Simulation summary

diamond-cubic germanium in Fd-3m, #227 was studied in GFN1-xTB (tight binding), where its volume per atom equals 24.4 A^3/atom. Experiment gives Ge (Fd-3m) a volume of 22.63 Å³/atom (298 K, diffraction).

Within DFT (PBE), cubic BaFeO<sub>3</sub> (under biaxial strain of -0.5% in the (001) plane) is found to have a volume per atom of 12.4 A^3/atom. When unstrained BaFeO3 (R3m) is measured, the volume is 13.08 Å³/atom (293 K, diffraction).